AlIn$_{3}$P$_{3}$Sb (Pmm2) by DFT (PBE) -> atomic volume 27.2 Å^3/atom
M'-type lutetium tantalate by DFT (PBEsol) -> atomic volume 11.8 Å^3/atom [observed: volume = 11.92 Å³/atom (diffraction)]
B$_{8}$CrFe (P2/m) by DFT (PBE) -> atomic volume 7.3 Å^3/atom
Ge$_{5}$PbSi$_{3}$Sn (Cm) by PET-OMAD-S (machine-learned potential) -> atomic volume 24.3 Å^3/atom
GST (Ge$_{2}$Sb$_{2}$Te$_{5}$) (Cm) by DFT (PBEsol) -> atomic volume 29.7 Å^3/atom
CdHfO3 (R3c) by DFT (PBEsol) -> atomic volume 12.7 Å^3/atom
VTaMoNbO8 (Cmm2) by CHGNet 0.3.0 (machine-learned potential) -> atomic volume 12.1 Å^3/atom
wurtzite cadmium selenide by PET-OMAD-S (machine-learned potential) -> atomic volume 28.2 Å^3/atom [observed: volume = 28.05 Å³/atom (diffraction)]